[r2SCAN+SOC] SrMg₂Ag₉ (R3̄m): DOS near EF (about ±0.4 eV) = 0.317 states/eV per atom
[hybrid DFT (HSE06)] H2InPO5 (P-1), (100) surface, 10.4 Å film: extent of the slab's atomic coordinates along the surface normal = 9.383 Å, minimum nearest-neighbour distance = 0.980 Å
[LDA+U] SrPuO4 (R-3m), (11-20) surface, 7.8 Å film: net spin moment = 0.33 Bohr magnetons per atom
[hybrid DFT (HSE06)] Sc₆AlN₇ (C2/m), (100) facet, 9.8 Å thin film: average nearest-neighbour interatomic distance = 2.076 Å, extent of the slab's atomic coordinates along the surface normal = 9.203 Å, minimum nearest-neighbour distance = 1.917 Å
[DFT (r2SCAN)] AgSn (P6₃/mmc): lattice parameter a = 4.382 Å, c lattice constant = 5.573 Å, ρ = 8.120 g/cc, average nearest-neighbour interatomic distance = 2.837 Å, mean bond length at the Ag site for 8-fold coordination = 2.863 Å
[DFT (LDA)] PdGeS₃ (Cmc2₁), 2D form, 3 layers thick (remark: doubtful: the cell may not be fully relaxed): ionization energy = 5.62 eV
[MACE-MPA-0+D3(BJ) (machine-learned potential)] CuC4NH3I (P-1): G_VRH = 6.41 GPa, E_Hill = 17.31 GPa, isotropic Poisson ratio (VRH) = 0.351
[hybrid DFT (HSE06)] SrHOCl (P6₃mc), (112̄0) facet, 8.2 Å thin film: computed Eg^dir = 5.723 eV
[SevenNet-l3i5 (machine-learned potential)] Sc₃GaAlN₅ (Imm2) (remark: without LO-TO splitting): maximum zone-center phonon frequency (no LO-TO splitting) = 697 cm^-1
[DFT (r2SCAN)] Mg₂Zn₂Al, film with its surfaces parallel to the (100) planes, slab thickness of about 13 Å, surface indexed in the ordered cell: workfunction = 3.80 eV
[HLE17] Sr₂Rh₄Sn₃Bi (P4̄m2): DOS near EF (about ±0.4 eV) = 0.591 states/eV per atom
[DFT (r2SCAN)] BaPd₂Cd (Pmmn): DOS near EF (about ±0.4 eV) = 0.377 states/eV per atom
[DFT (r2SCAN)] YSc₂InN₄ (Pmmm), neutral interstitial Ar atom, calculated in a cell of 32 atoms: largest host-atom relaxation distance = 0.590 Å
[DFT (r2SCAN)] Ba2Mg4In3Ga (P-4m2), neutral B interstitial, 30-atom cell: largest host-atom relaxation distance = 0.787 Å
[DFT (r2SCAN)] Cs₂TaOCl₅ (I4mm), neutral Cs vacancy, calculated in a cell of 36 atoms: net magnetic moment of the simulation cell (spin only) = 1 μB, maximum spin magnetic moment on a single atom = 0.205 μB
[DFT (r2SCAN)] Y₄ZnGa₃ (Imm2), (100) facet, 7.9 Å thin film: average nearest-neighbour interatomic distance = 2.790 Å, extent of the slab's atomic coordinates along the surface normal = 6.289 Å, minimum nearest-neighbour distance = 2.552 Å
[DFT-PBEsol] Ta₂Ru₃Pd₃ (Pmmm): DOS near EF (about ±0.4 eV) = 0.723 states/eV per atom
[DFT (r2SCAN)] SiN2 (Pa-3), (001) surface, 8.9 Å film: surface energy per unit area = 2.51 J m-2
[HISS] Sr2SnO4 (Cmce), Hf substituting for Sn, 1 in 4: computed max. energy gap near EF = 6.008 eV, computed HOMO-LUMO energy gap ΔEHL = 6.008 eV; vs experiment: undoped Sr2SnO4 (Cmce): optical gap 4.6 eV (roughly, at an unstated temperature, by optical absorption)
[DFT-PBEsol] Co3Zn (R-3m), (10-10) surface, 5.1 Å film: average nearest-neighbour interatomic distance = 2.388 Å, extent of the slab's atomic coordinates along the surface normal = 4.577 Å, minimum nearest-neighbour distance = 2.313 Å
[hybrid DFT (HSE06)] stannite Cu₂HgSiTe₄ (I4̄2m): computed max. energy gap near EF = 0.826 eV, computed HOMO-LUMO energy gap ΔEHL = 0.826 eV
[HISS] Gd₂ZnO₄ (C2/m), neutral Gd vacancy (site 2 of 2), calculated in a cell of 28 atoms (remark: doubtful): net magnetic moment of the simulation cell (spin only) = 46 μB, maximum spin magnetic moment on a single atom = 6.913 μB
[hybrid DFT (HSE06)] Zr₂Mo₂C₃ (R3m), (112̄0) facet, 6.3 Å thin film: workfunction = 3.30 eV
[hybrid DFT (HSE06)] BaPd₂Sn₂ (P4/nmm): computed Eg = 0.00 eV
[hybrid DFT (HSE06)] VRh₅ (Cmmm), (010) facet, 5.6 Å thin film: computed Eg = 0.00 eV
[HSE06+D3(BJ)] NbSeBr₃ (P2/c), neutral interstitial Nb, 40-atom supercell, elemental reference states (remark: doubtful: it includes the strain energy of another functional's geometry): defect formation energy = 0.34 eV
[DFT (r2SCAN)] Ca3Mg3Pd5AuGa6 (P31m), middle pair (remark: doubtful): pairwise interaction energy ΔE_int (positive = repulsive) = 0.069 eV
[DFT (r2SCAN)] BaLaAgS₃ (P2₁/m), neutral La vacancy, calculated in a cell of 24 atoms: mean outward relaxation of the nearest neighbours around the defect = 0.205 Å, largest host-atom relaxation distance = 1.216 Å
[DFT-PBEsol] NiAu₃ (P4/mmm), (110) facet, 10.2 Å thin film: workfunction = 5.27 eV
[r2SCAN+D3(BJ)] ZrNb₂MoS₈ (Imm2), neutral interstitial H atom, 24-atom supercell, elemental reference states (remark: doubtful: it includes the strain energy of another functional's geometry): defect formation energy = -0.66 eV
[hybrid DFT (HSE06)] V5Al2 (C2/m), (001) surface, 13.2 Å film (remark: doubtful: it includes the strain energy of another functional's geometry): surface energy per unit area = 2.62 J m-2
[hybrid DFT (HSE06)] HfZrTa2Ge2 (I4mm), V substituting for Ta, 1 in 10: DOS near EF (about ±0.4 eV) = 0.360 states/eV per atom